At the r2SCAN+D3(BJ) level, tetragonal Sc3HgGa2 in P4/mmm, #123 shows an E_f of -0.6 eV/atom.

According to DFT (PBEsol), orthorhombic TiFe in Cmmm, #65 has a softest optical mode frequency at q = 0 (negative if unstable) of 143.7 cm-1.

At the hybrid DFT (HSE06) level, Sr2AgHg in Amm2 (remark: without LO-TO splitting) shows a highest Γ-point phonon frequency of 112 cm-1.

According to rVV10, cubic GeF4 in I-43m, #217 (1 GPa) has a calculated bandgap energy of 4.7 eV.

According to DFT (PBEsol), Sc4PS4 in I4/m has an E_f of -1.9 eV/atom.

According to PET-OMat-S (machine-learned potential), tetragonal Nb3Pd2 in I4/mmm, #139 (ε_biax = -1.5% in the (001) plane) has a strain-induced change in total energy of 8.498 meV atom⁻¹ and an average in-plane normal stress (+ tensile, − compressive) of -5.457 GPa.

At the BEEF-vdW level, orthorhombic W4Si3Ge5 in Imm2, #44 (5 GPa) shows a N(E) within ~0.4 eV of EF of 0.218 states/eV per atom.

At the DFT (LDA) level, HfSn3S3Se5 in P3m1 shows a calculated minimum direct band gap of 0.742 eV.

According to hybrid DFT (HSE06), rhombohedral Ba2AuAs in R-3m, #166 (remark: doubtful) has a hole eff. mass (directional harmonic avg.) of 1.187 m₀.

According to ωB97X, trigonal Ga2AlPAs2 in P3m1, #156 (2 GPa) has a calculated bandgap energy of 6.3 eV.

At the optB88-vdW level, MgLaGa2 in P4/mmm (remark: doubtful) shows an average Fermi velocity of 5.384 10⁵ m/s.

At the HSE06+D3 level, hexagonal TiClI3 in P63mc, #186 (6 GPa) shows a calculated bandgap energy of 2.0 eV.

At the DD-r2SCANH level, tetragonal Na5PS in P4/mmm, #123 shows a calculated bandgap energy of 2.0 eV.

At the OFR2 level, orthorhombic Fe2AlB2 in Cmmm, #65 shows a N(E) within ~0.4 eV of EF of 0.328 states/eV per atom, a spin polarization near the Fermi level of -0.19 % and a maximum atom-resolved spin moment of 1.412 μB. In the lab, it shows an ordered moment of 1.4 μB (orthorhombic AlFe2B2 type, for Fe, neutron powder diffraction).

According to PET-OMAD-S (machine-learned potential), Ti6ZnAl in Pm-3 (remark: without LO-TO splitting) has a highest Γ-point phonon frequency of 302 cm-1.

According to DFT (PBEsol), tetragonal SrCu2O2 in I41/amd, #141 (uniaxially strained by -0.8% along [110]) (remark: without LO-TO splitting) has a highest Γ-point phonon frequency of 610 cm-1.

At the rVV10 level, Na2H6PtO6 in P-3 shows an E_f of -1.2 eV/atom.

According to DFT (r2SCAN), tetragonal CaPdGa2Sn in I4mm, #107 has a calculated bandgap energy of 0.0 eV.

At the SevenNet-0+D3(BJ) (machine-learned potential) level, tetragonal LiSr2PO in P4/mmm, #123 shows an E_f of -1.7 eV/atom.

At the DFT (PBEsol) level, rhombohedral ScGaO3 in R-3, #148 shows a softest optical mode frequency at q = 0 (negative if unstable) of 169.5 cm-1, a lattice thermal conductivity at 300 K, averaged over x, y and z of 10.08 W/(m K), a phonon thermal conductivity perpendicular to the c-axis at 300 K of 10.11 W/(m K), a κph ∥ c at 300 K of 10.02 W/(m K) and a directionally averaged lattice thermal conductivity at 300 K without isotope scattering of 10.11 W/(m K).

At the DFT (LDA) level, monoclinic Ca2Sb2O7 in C2/m, #12 shows an average volume per atom of 16 Å³/atom. Experiment gives Ca2Sb2O7 (Fd-3m) a volume of 12.27 Å³/atom (diffraction).

At the DFT (PBEsol) level, hexagonal Al4SiC4 in P63mc, #186 (uniaxially strained by +1% along [1-100]) shows a softest optical mode frequency at q = 0 (negative if unstable) of 80.53 cm-1.

At the TASK level, MgCdZn4Te6 in P3m1 shows an effective mass of electrons of 0.17 m₀.

According to DFT (r2SCAN), orthorhombic GeSi7 in Pmm2, #25 (uniaxially strained by +1% along [001]) has a calculated minimum direct band gap of 0.923 eV.

At the hybrid DFT (HSE06) level, Pd3Nb2O8 in P-1 shows a calculated minimum direct band gap of 2.305 eV.

At the HSE06+D3(BJ) level, monoclinic TaPtSe3Te in Cm, #8 shows a calculated bandgap energy of 0.0 eV.

According to rev-vdW-DF2, CdI2-type SiS2 in P-3m1, #164 (uniaxially strained by +0.5% along [11-20]) has a calculated bandgap energy of 1.3 eV.

At the DFT (r2SCAN) level, rhombohedral Ba2PdGa in R3m, #160 shows a crystal density of 4.777 g cm⁻³, an avg. NN distance rNN of 3.002 Å, an a of 4.530 Å, a unit-cell parameter c of 26.45 Å and an average distance from the Pd site to its 3 nearest neighbors of 2.616 Å.

At the HSE06+BSE level, r-BN in R3m, #160 (1.5 GPa) shows a lowest direct exciton binding energy of 0.786 eV, a lowest optically allowed excitonic transition energy of 5.252 eV and a RI at 589 nm (incl. excitons) of 2.216. Measurements on BN (4-coordinated) at ambient pressure find a refractive index of 2.117 (at 589 nm). Measurements on BN (hexagonal, P63/mmc) at ambient pressure find an exciton binding energy of 130 meV, or 0.13 eV.

According to DFT (LDA), monoclinic HfO2 in P21/c, #14 has an average volume per atom of 11 Å³/atom. As measured, HfO2 (P21/c) has a volume of 11.53 Å³/atom (diffraction).

At the DFT (r2SCAN) level, monoclinic Ti2Au3 in C2/m, #12 shows a softest optical mode frequency at q = 0 (negative if unstable) of 84.18 cm-1.

According to DFT (LDA), tetragonal CsRbCaCl4 in I4mm, #107 has an E_f of -2.5 eV/atom.